First-principles data

W2S3Se (P3m1), V substituting for W (next to 6 S), 25% V
functional: PBE+D3(BJ)
lattice constant a: 3.183 Å
lattice constant c: 12.13 Å
mean distance from the doped site to its 6 nearest neighbours: 2.358 Å
change in volume per atom: -1.258 %

Ga3PAsSb (Imm2), (100) surface, 8.2 Å film
functional: HSE06@PBE
calculated band gap: 1.25 eV

WMoS3Se (R3m), neutral antisite W on the Se sublattice (WSe), pure-element reservoirs, 24-atom supercell
functional: DFT (PBE)
remark: doubtful: it includes the strain energy of another functional's geometry
defect formation energy: 5.59 eV

Co3PdAg5Sn3 (P3m1)
functional: MACE-MPA-0 (machine-learned potential)
energy of formation: 0.10 eV/atom

GaAl5AsP5 (Pmm2)
functional: DFT (PBE)
hole mass (harmonic mean over directions): 0.334 m_e
energy of mixing from GaAl5As6 and GaAl5P6 in the Pmm2 structure: 5.298 meV/atom

Sb8Te4SeS7 (Pm)
functional: r²SCAN+rVV10
remark: doubtful: it includes the strain energy of another functional's geometry
energy of mixing from Sb8Se5S7 and Sb8Te5S7 in the Pm structure: 0.723 meV/atom

LaOI (P4/nmm), sheet, 1 layer
functional: DFT-LDA
energy of formation: -3.11 eV/atom

β-Si3N4 (P63/m), (0001) surface, 4.4 Å film
functional: PBEsol+D3
calculated smallest direct gap: 1.201 eV
expt.: bulk Si3N4 (Fd-3m): band gap = 4.85 eV (powder, soft X-ray emission and absorption)

intermetallic WCo3(111) slab (Pm-3m), slab thickness = 6.2 Å
functional: DFT (PBE)
mean distance to the nearest neighbour: 2.497 Å
distance between the film's outermost nuclei: 4.077 Å
shortest distance between two atoms: 2.481 Å

cadmium mercury zinc telluride (CdHgZnTe3) (Imm2), (100) surface plane, slab thickness = 4.5 Å
functional: HSE06@PBE
calculated band gap: 2.33 eV

ordered BeSe0.5S0.5 (P-4m2)
functional: DFT (PBE)
density: 3.358 g/cm³
mean distance to the nearest neighbour: 2.161 Å
mean distance from Se to its 4 nearest neighbours: 2.221 Å
mean distance from S to its 4 nearest neighbours: 2.141 Å

rock-salt YbS (Fm-3m), (001) surface, 17.0 Å film
functional: HSEsol
remark: 4f levels left out
ionization energy: 5.69 eV